First-principles data

Crystal	Symmetry	System	Theory	Computed Eg^dir [eV]	measured
ZrHfO4	P2_1/m	(010) slab, 3.4 Å slab	MS2	4.604	-
AlN	Fm-3m	(110) surface, 11.5 Å film	PBE0@PBE	3.119	AlN (F-43m): smallest direct gap = 5.93 eV (film, spectroscopic ellipsometry)
GeSiO4	P2_1/c	(001) slab, 7.0 Å slab	PBEsol+D3	2.835	-
MgSnN2	P3m1	-	HSE06	0.728	MgSnN2 (alloy, Fm-3m): band gap = 2.3 eV
SnGe2	P3m1	(11-20) slab, 4.2 Å thick hydrogen-passivated film	PBEsol	1.915	-
Ga8Se5S3	Cm	nanosheet, 1 monolayer	PBE+D3(BJ)	2.287	-
HfSiO4	Cmmm	(010) surface, 9.8 Å film	r²SCAN	1.729	-
Y2Hf2O7	C2/m	(010) slab, 14.1 Å slab	HSE03	4.905	-